First-principles data

When a neutral Sn-on-Ga antisite defect (site 1 of 2) in MgGa2SnO6 [#146] (40-atom cell) is calculated with HSE06, the calculated maximum bandgap in the neighbourhood of the Fermi energy is 3.909 eV and the calculated highest occupied to lowest unoccupied eigenvalue gap is 0.000 eV.
We ran r2SCAN on the (10-10) surface plane of PdZn5 [#189] (16.3 Å film) and found that its WF is 4.04 eV.
We ran r2SCAN on a neutral As vacancy defect in Pd8As2P [#2] (33-atom cell) and found that its density of electronic states g(E) within roughly 0.4 eV on either side of the Fermi level is 0.399 states/eV per atom.
When the (1 0 0) surface plane of MgAgCu2 [#139] (3.8 Å film) is calculated with PBEsol, the surface energy σ is 1.22 J/m^2.
When IrCo5 [#8] is calculated with PBEsol, the net magnetic moment μ is 1.36 Bohr magnetons per atom.
We ran r2SCAN on Y4GaScN6 [#12] (remark: doubtful: the cell and its end members may not have kept one structure) and found that its mixing energy relative to Y5ScN6 and Ga5ScN6 in the C2/m structure is 87.85 meV per atom.
We ran rVV10 on the (100) surface of MgBi2 [C2/m] (10.2 Å film) and found that its WF is 4.33 eV.
When substitutional S on the Br site (next to 1 Li) in LiSnBr3 [#2] (1 in 18) is calculated with N12, the total magnetic moment per cell is 1.001 μB and the maximum site-projected spin moment is 0.242 μB.
We ran r2SCAN on a neutral Ge vacancy defect (next to 5 Ge, 4 Ti and 1 V) in Ti2VGe6 [#21] (36-atom cell) and found that its density of electronic states g(E) within roughly 0.4 eV on either side of the Fermi level is 0.486 states/eV per atom.
We ran r2SCAN+rVV10 on substitutional Zn on the In site (site 2 of 2) in epsilon-indium(II) selenide (1 in 16) (remark: doubtful: the moment doesn't fit the electron count, so bands are partly filled on this k-mesh) and found that its calculated maximum bandgap in the neighbourhood of the Fermi energy is 0.543 eV and its calculated highest occupied to lowest unoccupied eigenvalue gap is 0.000 eV. When undoped InSe (P-6m2) is measured, the band gap is 1.31 eV (4 K, near-band-edge photoluminescence peak).
We ran PET-OMat-S (machine-learned potential) on Hf2Ru6C [#225] and found that its minimum optical phonon frequency ω_min at the Γ point (imaginary modes negative) is 94.45 1/cm.
When Nb8W [#139] is calculated with PBEsol, the minimum optical phonon frequency ω_min at the Γ point (imaginary modes negative) is 106.8 1/cm.
We ran r2SCAN+SOC on ZrCu2In [#225] and found that its formation enthalpy is -0.28 eV atom⁻¹.
We ran PBEsol on the (100) surface of HfRuNiSi2 [I-4m2] (7.6 Å film) and found that its surface energy σ is 2.57 J/m^2.
When Y2Pt4CuGe3 [P-4m2] is calculated with r2SCAN, the a-axis length is 4.218 angstrom and the lattice constant c is 10.16 angstrom.
We ran HSE06 on substitutional Ga on the Au site (12-fold site) in CaAu6Ge2 [#123] (1 in 24) and found that its substitution energy E_sub is -0.34 eV.
We ran PBEsol on substitutional Nb on the Bi site in SrBi2O6 [#162] (25% Nb) (remark: doubtful: two programs disagree under PBEsol) and found that its optical transition energy (median) is 6.743 eV.
We ran HSE06 on the (10-10) surface plane of D019 trinickel aluminide (8.7 Å film) and found that its calculated Eg is 0.00 eV. When bulk Ni3Al (phase not stated) is measured, the band gap is 0 eV (metallic, no gap).
We ran LDA on the (0 0 1) surface plane of RuCoAl [#63] (6.4 Å film) and found that its net magnetic moment μ is 0.53 Bohr magnetons per atom.
We ran AM05 on substitutional N on the O site (site 1 of 2) in Ca2VO3 [#71] (1 in 24) and found that its total magnetic moment per cell is 1 μB and its maximum site-projected spin moment is 2.367 μB.
When ZrSn4S10 [#12] is calculated with rVV10 (remark: doubtful), the conduction-band effective mass is 0.76 m0.
We ran PBEsol on substitutional Si on the Ga site in BaZnGa [#187] (1 in 8) and found that its substitution energy E_sub is -0.29 eV.
We ran LDA on the (1 1 1) surface plane of elemental selenium [#221] (9.7 Å film) (remark: doubtful) and found that its density of electronic states g(E) within roughly 0.2 eV on either side of the Fermi level is 0.452 states/eV per atom.
We ran HSE06+D3 on an ultrathin sheet of Si2Te2I [#2] (4 layers) and found that its calculated Eg is 2.08 eV.